First-principles data

| crystal | space group | case | expt. | method | remark | atomic volume [Å³ per atom] |
|---|---|---|---|---|---|---|
| TiOsFeAl | F-43m | +1.2% biaxial strain in the (001) plane | - | DFT (r2SCAN) | - | 13.5 |
| Ba-Ru-Ga compound BaRu₂Ga₅ | No. 71 | - | - | SevenNet-l3i5 (machine-learned potential) | doubtful: it relaxed to a cell whose proportions differ from the given one's by over 8% | 22.4 |
| theta-Al2Cu | I4/mcm | -0.75% uniaxial strain along [100] | unstrained Al2Cu (I4/mcm): volume 14.96 Å³/atom (diffraction) | EAM (force field) | - | 14.7 |
| CsI₃ (cesium iodide) | No. 166 | - | CsI3 (Pnma): volume 47.45 Å³/atom (diffraction) | DFT (PBEsol) | - | 71.7 |